Simulation summary

Formula, Symmetry, System, Method, Remark, V/N [Å³/atom], measured
cubic lithium hexafluoroarsenate(V) (LiAsF6), Fm-3m, -, DFT-LDA, -, 12.5, -
tetragonal Ca1 Pt3 Zr2, P4/mmm, -, optB88-vdW, -, 20.2, -
Ba2SrO3, Cmcm, at 4.5 GPa, PET-OMat-S (machine-learned potential), -, 19.0, -
trigonal Ag1 H6 In1 Ru1, P312, -, SevenNet-0+D3(BJ) (machine-learned potential), -, 10.0, -
CO2, R-3c, -, r²SCAN+rVV10, -, 13.5, "CO2 (Pa-3): volume 14.82 Å³/atom (150 K, diffraction)"
tetragonal Ag1 Mg1 Rb1 Te2, I-4m2, -, mBEEF, -, 32.7, -
monoclinic Al1 B2 N4 Sc1, Pm, -, DFT-LDA, -, 8.5, -
hexagonal In1 K1 O2, P6_3/mmc, +1% equibiaxial strain in (11-20), hybrid DFT (HSE06), -, 14.7, -
VCrPt4, Pmmm, -, DFT (PBEsol), -, 14.0, -
Al3P2As, I-4m2, -, DFT (r2SCAN), -, 21.2, -
NaRbBi2S4, C2, -, PBEsol+D3(BJ), -, 25.7, -
tetragonal F2 Fe2 O1 Se2 Sr2, I4/mmm, at a pressure of 4 GPa, DFT (r2SCAN), -, 16.4, -
hexagonal Mo1 Ni3, P6_3/mmc, -, DFT (r2SCAN), -, 11.6, Mo1 Ni3 (Pmmn): volume 11.90 Å³/atom (diffraction)
Na4RaP2, R-3m, -, hybrid DFT (HSE06), -, 26.2, -
tetragonal Ce1 Hg2 Sr1, P4/mmm, -, DFT (PBEsol), -, 28.0, -
tetragonal Al1 Ba1 O1 Sr2, P4/mmm, -, SOGGA, -, 28.0, -
Mn4GaC, I422, -, HISS, not the ground state; doubtful, 10.1, -
beta-plumbic oxide, -, -, r²SCAN+SOC, -, 14.3, volume 13.88 Å³/atom (diffraction)
cubic Co2 Sc1 Zr1, Fm-3m, -, HSE03, -, 16.6, -
BaGa2O4, Ama2, -, MACE-MPA-0 (machine-learned potential), -, 16.5, -
rhombohedral Au1 Pt4, R-3m, -, DFT (r2SCAN), -, 15.7, -
β-elemental tin, -, +0.8% equibiaxial strain in (100), GFN1-xTB (tight binding), doubtful, 21.4, "unstrained Sn (I41/amd): volume 27.06 Å³/atom (298 K, diffraction)"
cubic Cd1 F6 Si1, Fm-3m, -, AM05, -, 15.1, -
orthorhombic Cu1 Na2 O2 Rb1, Pnnm, -, hybrid DFT (HSE06), -, 18.1, -
trigonal As1 Mg2 P1 Sr1, P-3m1, 2/2 superlattice, PET-MAD-S 1.6 (machine-learned potential), -, 24.1, -
Mg2HgZn2Te5, R3m, at 2 GPa, PET-OMAD-S (machine-learned potential), -, 30.0, -
tetragonal Li1 Si2 Y2, P4/mbm, -, hybrid DFT (HSE06), -, 21.3, -
cubic Cu1 Ni1 Sc1 Y1, F-43m, -, SevenNet-l3i5 (machine-learned potential), -, 18.3, -
tetragonal Si2 Sn1, I-4m2, at a pressure of 4 GPa, DFT (r2SCAN), -, 23.4, -
orthorhombic C1 Se1, Pnma, at a pressure of 1 GPa, vdW-DF2, -, 27.3, -
tetragonal Ag1 Al2 Ti1, P4mm, -, PET-OMat-S (machine-learned potential), -, 16.6, -
orthorhombic Al1 As1 Ga3 Sb3, Pmm2, -, hybrid DFT (HSE06), -, 27.4, -